formula  symmetry  system  theory  remark  result  observed
YNb2Pd9  I4/mmm  neutral Pd vacancy (site 4 of 4), 24-atom cell  AM05  -  density of states within about 0.4 eV of the Fermi level 0.512 states/eV per atom  -
HfRh2Zn  P4/mmm  neutral rhodium monovacancy, 32-atom cell, from the pure elements  SevenNet-0 (machine-learned potential)  -  defect formation energy 2.2 eV  -
Mo2S2SeTe  Pm  sheet, 3 layers  LDA  doubtful  electron affinity 4.0 eV  -
Zr2ZnIn  I4/mmm  (100) slab, 4.3 Å film  LDA  -  work function 4.0 eV  -
MgAlInSnO6  R3  -  HSE06  -  energy of formation -2.3 eV per atom  -
ordered Sn0.25Si0.75  Pm  neutral silicon monovacancy (site 9 of 9), 24-atom cell  LDA  -  density of states within about 0.4 eV of the Fermi level 0.175 states/eV per atom  -
Ca2LaRh  Cmcm  -  PET-OMAD-S (machine-learned potential)  -  volume 30 Å³ per atom  -
zeta-niobium(V) oxide  -  rhenium on the niobium site, 1 in 8  r2SCAN  doubtful: two programs disagree under PBEsol  largest spin moment on one atom 1.420 μB  -
ScHfSn  P4/nmm  -  r2SCAN  -  energy of formation -0.6 eV per atom  -
Pt2Au3  R-3m  -  SG4  -  density of states within about 0.2 eV of the Fermi level 0.467 states/eV per atom  -
TiRuSi  Pnma  germanium on the silicon site, 1 in 8  r2SCAN  -  density of states within about 0.4 eV of the Fermi level 0.443 states/eV per atom  -
CuZnF5  C2/c  -  B3LYP  not the ground state  calculated widest gap near the Fermi level 3.349 eV; calculated gap between filled and empty levels 2.237 eV; largest spin moment on one atom 1.286 μB  -
CePdCd  P-62m  -  PBEsol  -  net moment 0.2 μB per atom  -
cubic zirconium vanadate  Pa-3  hydrogen on the oxygen site (next to 1 V), 1 in 28  r2SCAN+D3(BJ)-ATM  doubtful: it includes the strain energy of another functional's geometry  substitution energy 4.2 eV  -
NaAgF2  P6_3/mmc  -  PBEsol  -  median energy of the optical transitions 8.286 eV  -
CsCdCl2Br  P4/mmm  -  HISS  -  calculated widest gap near the Fermi level 3.190 eV; calculated gap between filled and empty levels 3.190 eV  -
Ca2Ni3P4  P-4m2  neutral Ni vacancy (site 3 of 3), 36-atom cell  vdW-DF3-opt2  -  density of states within about 0.4 eV of the Fermi level 0.490 states/eV per atom  -
CaMgZn2Al2  P-3m1  mercury on the zinc site, 1 in 12  vdW-DF2  -  density of states within about 0.4 eV of the Fermi level 0.385 states/eV per atom  -
Sr2CaNAs  Imma  sulfur on the arsenic site, 1 in 6  r2SCAN  -  substitution energy -0.1 eV  -
ScBiRu2O6  R3  -  r2SCAN  doubtful: the average over energy may be far from the value at the Fermi level itself, and can even change the other way  density of states within about 0.4 eV of the Fermi level 0.658 states/eV per atom  -
LiO (lithium peroxide)  P-6m2  -  r2SCAN50  -  volume 8 Å³ per atom  LiO (P63/mmc): volume = 8.37 Å³/atom (diffraction)
CsNiI3  P6_3/mmc  (10-10) slab, 6.8 Å film  PBEsol  not the ground state  electron affinity 4.0 eV  -
VW4Si10  Fmmm  (010) slab, 7.8 Å film  HSE06  -  work function 4.6 eV  -
Ta2NbVN4  P-6m2  (11-20) slab, 4.3 Å film  SevenNet-0 (machine-learned potential)  -  surface energy 2.0 J/m²  -